Simulation summary

[GGA-PBE] ZrCo2B2 (I4/mmm): density = 7.41 g/cm³, energy above competing phases = -3 meV/atom, cohesive energy = 6.42 eV/atom, states at Fermi level = 0.38 per eV per atom
[r²SCAN] LiTi2MoIn2 (P4/mmm): density = 6.68 g/cm³, energy above competing phases = 35 meV/atom, cohesive energy = 3.85 eV/atom, states at Fermi level = 0.58 per eV per atom
[r²SCAN] Ag1 O6 Pr3 (P-1): electronic permittivity = 5.29, lowest optical vibration at Γ = 66 cm⁻¹, highest vibration at Γ, with the longitudinal shift = 638 cm⁻¹, mean frequency of the polar vibrations = 104 cm⁻¹
[r²SCAN+rVV10 with independent particles and HSE06's gap, where absorption reaches 1 per μm] GeAsSe (C2/m), gap: HSE06, wavelength: 589, thickness: 500: photon energy at which absorption reaches 1 per μm = 1.91 eV
[r²SCAN] Au1 Ca1 Sb1 (P6_3/mmc): volume = 26 Å³/atom [measured: volume = 23.85 Å³/atom (diffraction)]
[at 0 K, r²SCAN] Ba1 K1 P1 (F-43m): largest clamped Pockels coefficient r = 11.43 pm/V, clamped n³r in the best direction = 144.4 pm/V, largest clamped n³r over the permittivity along the field = 14.60 pm/V
[r²SCAN] CaAlTcO6 (F-43m): formation energy = -2.3 eV/atom
[PBEsol, fully quasi-harmonic] MgBe2N2 (P-3m1): mean linear thermal expansion at 300 K in the full quasi-harmonic approximation by PBEsol = 8.6 10⁻⁶/K
[HSE] BaGeO3 (P212121): calculated least direct gap = 5.58 eV
[r²SCAN+rVV10] Hf2 Rb1 Se6 (Immm): magnetic moment = 0.0 μB/atom
[phonons alone in r²SCAN, at 300 K] Li1 Pd2 Sr2 (Immm): mean free path of electrons at 300 K in r2SCAN = 17.0 nm
[r²SCAN] K1 S2 Y1 (R-3m): magnetic moment = 0.0 μB/atom
[r²SCAN+U] Co1 Ga1 Li2 O4 (P6_3mc): formation energy = -1.9 eV/atom
[a calculation of effective masses (r²SCAN on HSE06's structure, without spin-orbit coupling)] Ag1 Ga1 S1 Se1 (Pmm2): hole mass in the lightest direction = 0.28 mₑ, hole mass in the heaviest direction = 5.16 mₑ, holes' distance to the next band at their edge = 0.29 eV, electrons' least distance to the next band, among the states near their edge = 2.00 eV, holes' least distance to the next band, among the states near their edge = 0.20 eV, mean mass of the heavier carrier in r2SCAN = 0.71 mₑ
[isotropic Eliashberg theory in PBEsol] Cu3TiSe4 (P-43m): superconducting temperature by isotropic Eliashberg theory = 0.8 K
[r²SCAN] As2 Cs2 O6 Zr1 (P-3m1) (remark: without LO-TO splitting): highest zone-center phonon = 752 cm-1
[r²SCAN] Pd1 S3 Se1 Zr2 (Pm): electron effective mass = 0.68 m_e
[HSE] H2 Si1 (Pnma): calculated band gap = 4.0 eV
[r²SCAN] O5 Pb2 U1 (C2/c): magnetic moment = 0.0 μB/atom
[GGA-PBEsol] LaAgAl4Ge2 (R-3m): resistivity at 300 K = 19 μΩ cm
[r²SCAN] Na3Ti2TcO9 (P21/c): density = 4.14 g/cm³, cohesive energy = 5.34 eV/atom
[GGA-PBEsol] Ba2 Ga1 Si3 (P-6m2): volume = 25 Å³/atom
[r²SCAN] Cr1 Na1 Se2 (R-3m): volume = 21 Å³/atom [measured: volume = 20.50 Å³/atom (300 K, diffraction)]
[r²SCAN] LuMoC2 (Pnma): shear modulus = 119.6 GPa, Young's modulus = 302 GPa
[r²SCAN] Ga2 Na1 (Imma): density = 4.43 g/cm³, cohesive energy = 2.45 eV/atom, states at Fermi level = 0.39 per eV per atom
[r²SCAN+rVV10] Bi3 Co1 Mg2 Ti3 (P6_3/mcm): largest atomic moment = 1.07 μB, magnetisation = 0.06 T, size of the spin polarisation at Fermi level = 23 %, lead of parallel spins over the best other order = 17 meV per magnetic atom
[PBEsol with the coupling to phonons] Al1 Cl3 La3 (Pm-3m): Sommerfeld coefficient γ = 4.43 mJ/(mol K²)
[r²SCAN] Au4 Ba3 Li2 (I4/mmm): volume = 27 Å³/atom
[Boltzmann equation in PBEsol] hexagonal La2O2S: mean lattice thermal conductivity in PBEsol at 300 K = 11.0 W/(m K) [measured: thermal conductivity = 0.05 W/(cm K) (hexagonal, single crystal)]
[r²SCAN+D4] ordered W0.5Mo0.5Se2 (Pmma): calculated band gap = 1.0 eV [measured: W0.5Mo0.5Se2 (monolayer, P63/mmc): optical gap = 1.57 eV (monolayer, 300 K, photoluminescence)]
[GGA-PBE] Be1 O6 V2 (C222): formation energy = -2.4 eV/atom
[r²SCAN] K1 Na1 O2 Zn1 (C2/m): formation energy = -1.5 eV/atom